wurtzite gallium arsenide [P63mc, no. 186]
functional: GFN1-xTB (tight binding)
volume per atom: 24.1 Å^3/atom
measured: GaAs (F-43m): volume = 22.59 Å³/atom (diffraction)

Al2SeS [P-6m2]
functional: PET-OMAD-S+D3(BJ) (machine-learned potential)
volume per atom: 21.8 Å^3/atom